AuAg2CuIn12 in Pmm2, pressurized to 0.5 GPa / r2SCAN / volume: 24 Å³/atom
Ruddlesden-Popper Sr2ZrO4 in I4/mmm, +2.4% biaxial strain in the (001) plane / rigid-ion Morse (force field) / volume: 16 Å³/atom
SnGe in Imm2, +1.2% (100) biaxial strain / PET-MAD-S 1.6 (machine-learned potential) / volume: 30 Å³/atom
TiMoN in R3m / PET-OMAD-S (machine-learned potential) / volume: 12 Å³/atom
MnCo2 in P-3m1 / r2SCAN / volume: 10 Å³/atom
rock-salt aluminium antimonide in Fm-3m / PBE / volume: 24 Å³/atom; vs measured: AlSb (F-43m): volume 28.86 Å³/atom (diffraction)
CsPbI2Br in P4/mmm / LDA / volume: 44 Å³/atom; vs measured: CsPbI2Br (P21/m): volume 48.16 Å³/atom (295 K, diffraction)
hafnium zirconate in P-4m2 / vdW-DF-cx / volume: 11 Å³/atom
HfTa2Nb2N5 in I4mm / PBE / volume: 11 Å³/atom
PdNi3Si4 in Pm / r2SCAN / volume: 13 Å³/atom
Na4FeO3 in Cc / r2SCAN / volume: 15 Å³/atom; vs measured: volume 14.99 Å³/atom (diffraction)
titanium(IV) oxide-II, pressurized to 6 GPa / PBE / volume: 10 Å³/atom; vs measured: TiO2 (P42/mnm) at ambient pressure: volume 10.38 Å³/atom (diffraction)
LaBiSc2O6 in I-42m / PBEsol / volume: 13 Å³/atom
hexagonal close-packed titanium, +0.5% (0001) biaxial strain / PBE / volume: 17 Å³/atom; vs measured: unstrained Ti (P63/mmc): volume 17.64 Å³/atom (diffraction)
Hf2ZrC2N in I4mm / PET-MAD-S 1.6 (machine-learned potential) / volume: 12 Å³/atom
stannic sulfide in Fd-3m / PBE / volume: 25 Å³/atom